DFT-r2SCAN predicts that Rh4Cu2P3 [I4/mmm, #139] has a volume per atom of 13.8 Å^3/atom.

optB86b-vdW predicts that (H3O)Cl·H2O [P1, #1] has a volume per atom of 10.7 Å^3/atom. In experiments on H5ClO2 (P21/c), the volume is 9.90 Å³/atom (diffraction).